DFT results

[r2SCAN+rVV10] Pd₃Bi₂S₂ (C2/m): bulk modulus B_0 = 68 GPa
[DFT-r2SCAN] Pd₈Zn₂Sb (C2/m): bulk modulus B_0 = 159 GPa
[r2SCAN+rVV10] CsSmSiS₄ (P2₁2₁2₁): bulk modulus B_0 = 27 GPa
[r2SCAN+rVV10] Tl₂ZnSnS₄ (I4̄2m): bulk modulus B_0 = 36 GPa
[r2SCAN+rVV10] LaCuZn3 (Cmcm): bulk modulus B_0 = 82 GPa
[DFT-r2SCAN] ZrIrCu (Cmcm): bulk modulus B_0 = 186 GPa
[DFT-r2SCAN] alpha-Al₄SiC₄: bulk modulus B_0 = 180 GPa [measured: bulk modulus = 182 GPa (powder, 295 K, energy-dispersive synchrotron X-ray diffraction to 6 GPa)]
[DFT-r2SCAN] La₂Cu₇Al₃ (P2/m): bulk modulus B_0 = 102 GPa